formula & space group & case & theory & remark & cell volume per atom [Å^3/atom] & experimental value \\
\hline
HfGe2TiO8 & C2/m & -2% biaxial strain in the (010) plane & PET-OMat-S (machine-learned potential) & - & 10.5 & - \\
tetragonal Ca$_{3}$Cu$_{2}$O$_{4}$Cl$_{2}$ & I4/mmm & -1% biaxial strain in the (001) plane & DFT-PBE & - & 15.0 & - \\
MnAu & Pm-3m & - & DFT-PBE & not the ground state & 16.7 & - \\
vacancy-ordered double perovskite cesium hexachlorostannate(IV) & Fm$\bar{3}$m & -0.75% biaxial strain in the (001) plane & AM05 & - & 33.6 & unstrained Cs2SnCl6 (Fm-3m): volume = 30.77 Å³/atom (diffraction) \\
rhombohedral LuBiAl$_{2}$O$_{6}$ & R3 & - & DFT-PBE & - & 10.9 & - \\
PrBiS2Cl2 & P4mm & - & SevenNet-0+D3(BJ) (machine-learned potential) & - & 23.1 & - \\
orthorhombic Ga$_{3}$PAs$_{2}$ & Imm2 & - & DFT-PBEsol & - & 21.8 & - \\
tetragonal Pb$_{3}$Ti$_{2}$SnO$_{9}$ & P4mm & - & DFT-PBEsol & - & 12.9 & - \\